r2SCAN run on SnSi3(010) [Fmm2], 19.2 Å film, hydrogen-capped finished: CBM depth below vacuum = 3.8 eV
optB88-vdW run on Ge4SnSiN8 [Pm] (remark: doubtful) finished: directionally averaged hole effective mass (harmonic mean) = 8.486 m_0
B3LYP run on MgZn5S6 [Cm], neutral S vacancy (site 4 of 6), 36-atom cell finished: calculated width of the largest electronic gap close to EF = 3.667 eV, calculated highest occupied to lowest unoccupied eigenvalue gap = 3.667 eV
SevenNet-l3i5 (machine-learned potential) run on NbTaO5 [Pm], neutral missing oxygen atom (next to 2 Ta), under +1% of biaxial strain in the (001) plane (on the ordered crystal's own axes), 28-atom cell, from the pure elements finished: defect formation enthalpy ΔHf = 4.7 eV
PBE+D3(BJ) run on PtS2 [P-3m1], sheet, 4 layers finished: mean NN distance = 2.390 Å, vertical height h between the lowest and highest atoms = 16.61 Å, average layer spacing d_avg = 4.722 Å
PBEsol run on eta carbide (Fe2C), (001)-oriented surface, 7.0 Å film finished: net magnetic moment μ = 1.1 Bohr magnetons per atom
PBEsol run on SnZrGeSi3N8 [R3m] finished: calculated width of the largest electronic gap close to EF = 0.995 eV, calculated highest occupied to lowest unoccupied eigenvalue gap = 0.995 eV
PET-OMat-S (machine-learned potential) run on Fe4NbTi [P63mc] finished: C44 = 54.83 GPa
vdW-DF run on zinc-blende GaP [F-43m], Pb substituting for Ga, 1 in 16 finished: calculated width of the largest electronic gap close to EF = 0.689 eV, calculated highest occupied to lowest unoccupied eigenvalue gap = 0.000 eV [experimental value: undoped GaP (F-43m): band gap 2.26 eV (300 K)]
r2SCAN run on lead scandium tantalum oxide [Amm2], neutral tantalum-on-lead antisite, 30-atom cell, from the pure elements (remark: doubtful: it includes the strain energy of another functional's geometry) finished: defect formation enthalpy ΔHf = 1.4 eV
PBEsol run on wurtzite ZnSe [P63mc], As substituting for Se, 12.5% As finished: calculated width of the largest electronic gap close to EF = 1.021 eV, calculated highest occupied to lowest unoccupied eigenvalue gap = 0.000 eV [experimental value: undoped ZnSe (wurtzite, P63mc): band gap 2.8 eV]
r2SCAN run on tetragonal WSi2 [I4/mmm], Ga substituting for Si, 25% Ga finished: electronic DOS in a window of about ±0.4 eV centered on the Fermi energy = 0.278 states/eV per atom
PBE run on Ti2GeO6 [C2] finished: max. Γ phonon freq. (computed cell) = 926.5 cm⁻¹, E_mix (ref. GeO2 and TiO2, both P3221) = -0.674 meV/atom
PBE+D3(BJ) run on Ga2SeS [P3m1] finished: cell volume per atom = 23 Å3/atom
r2SCAN run on RuMgO3 [R3c] finished: heat of formation = -1.8 eV per atom
PBE+D3(BJ) run on Na2CaOF2 [P4/mmm], Ag substituting for Ca, under +1% of biaxial strain in the (001) plane (on the ordered crystal's own axes), 1 in 4 finished: calculated width of the largest electronic gap close to EF = 1.562 eV, calculated highest occupied to lowest unoccupied eigenvalue gap = 0.091 eV
PBE+D3(BJ) run on NbSeTe [Cm] finished: lattice parameter a = 14.29 Å, lattice constant b = 3.497 Å, cell parameter along the c axis = 8.859 Å
PBEsol run on AlGaO3(11-20) [R-3], 9.9 Å film (remark: doubtful: it includes the strain energy of another functional's geometry) finished: surface energy per unit area = 2.0 J/m2
PBE run on manganese thiophosphate, neutral missing phosphorus atom in a sheet, 30-atom cell (remark: not the ground state) finished: vertical height h between the lowest and highest atoms = 3.535 Å, average outward relaxation of the first-neighbor shell around the defect = -0.365 Å, largest displacement magnitude among host-lattice atoms = 1.068 Å
PET-OMat-S (machine-learned potential) run on Pb5S4Se [R-3m] (remark: without LO-TO splitting) finished: ω_max(Γ) = 222 cm⁻¹
PBEsol run on Hf2Pd [I4/mmm], (110) surface, 9.2 Å film finished: mean NN distance = 2.760 Å, distance between the top and bottom atomic planes of the slab = 6.817 Å, minimum nearest-neighbour distance = 2.719 Å
MACE-MPA-0 (machine-learned potential) run on InAgAu [R3m] finished: shear modulus (VRH average) = 11.19 GPa, VRH Young's modulus = 31.70 GPa, C11 = 63.64 GPa, C12 = 53.77 GPa, C13 = 64.73 GPa, C33 = 119.8 GPa
r2SCAN+D3(BJ) run on MoWS3Se [Cm], two-dimensional (2D) nanosheet, 3 layers finished: calculated energy gap = 0.6 eV
HSE06@PBE run on GeSi3(11-20) [R3m], 5.8 Å film, hydrogen-capped finished: calculated energy gap = 2.1 eV
r2SCAN run on Hf4CN2 [I-4m2], neutral missing hafnium atom (5-fold site), 35-atom cell, from the pure elements finished: defect formation enthalpy ΔHf = 4.3 eV
LDA run on gallium monoselenide [P63/mmc] finished: electronic DOS in a window of about ±0.2 eV centered on the Fermi energy = 0.316 states/eV per atom
LDA run on Cu [Fm-3m], (110) surface, 8.8 Å film (remark: doubtful: it includes the strain energy of another functional's geometry) finished: surface energy per unit area = 2.1 J/m2 [experimental value: Cu (Fm-3m): mean surface energy 1.67 J/m² (near melting point)]
PBEsol run on InAlPSb [R3m], (11-20) surface, 6.3 Å film finished: CBM depth below vacuum = 4.8 eV
PBEsol run on silicon(IV) oxide, (110)-oriented slab, about 9 Å thick, with Se for the outermost O (remark: doubtful) finished: electronic DOS in a window of about ±0.2 eV centered on the Fermi energy = 0.135 states/eV per atom
revPBE+D3(BJ) run on Cd4Se3S [P-43m] finished: max. Γ phonon freq. (computed cell) = 263.2 cm⁻¹, E_mix (ref. CdSe and CdS, both F-43m) = 3.544 meV/atom
PBEsol run on lithium niobate-type zinc metagermanate(11-20), 10.1 Å film finished: CBM depth below vacuum = 5.9 eV
PBE run on cubic Laves phase SrPd2 [Fd-3m], neutral N interstitial, 24-atom cell finished: largest displacement magnitude among host-lattice atoms = 0.314 Å